Task: estimate the r²SCAN result for marcasite FeS2 [Pnnm, no. 58] (remark: without LO-TO splitting).
Answer: ω_max(Γ) 457 cm^-1
Experimentally, it has a highest zone-centre phonon of 455 cm⁻¹ (Raman scattering).